DFT results

Task: estimate the LDA result for a 2D slab of PtSnS4 (space group C2/m) (1L nanosheet).
Answer: electron effective mass 0.48 m₀

Task: estimate the PBE result for SnPb2S2Te (space group P3m1) (remark: doubtful: the gap is so narrow that the bands may be inverted).
Answer: electron effective mass 0.12 m₀

Q: What does PBEsol give for the (11-20) surface of Hg3Zn2SeTe4 (space group R3m) (6.6 Å film)?
A: The electron affinity (EA) is 4.02 eV.

In experiments on bulk GaInS3 (P61), the band gap is 2.73 eV (imaging spectroscopic ellipsometry).
Q: What does PBEsol+D3(BJ) give for the (11-20) surface of GaInS3 (space group R3c) (9.5 Å thick film)?
A: The calculated E_g^dir is 1.081 eV.

Q: What does r²SCAN+D3(BJ) give for a sheet of GaNbS2Se2 (space group Pm) (2 layers)?
A: The cleaving energy is 0.36 J/m2.

Measurements on Co (Fm-3m) find a mean surface energy of 2.282 J/m² (high temperature, near melting point).
Q: What does PBE give for the (001) surface of Co (space group Fm-3m) (6.9 Å thick film) (remark: doubtful: it includes the strain energy of another functional's geometry)?
A: The surface energy γ is 2.50 J/m2.

Q: What does LDA give for the (10-10) surface of AlN (10.7 Å thick film)?
A: The mean NN distance is 1.830 Å, the distance between the top and bottom atomic planes of the slab is 8.829 Å and the smallest interatomic separation is 1.760 Å.

Q: What does rev-vdW-DF2 give for a sheet of MgZnI4 (space group P2/m) (1 layer)?
A: The reciprocal of the direction-averaged inverse hole effective mass is 0.513 m₀.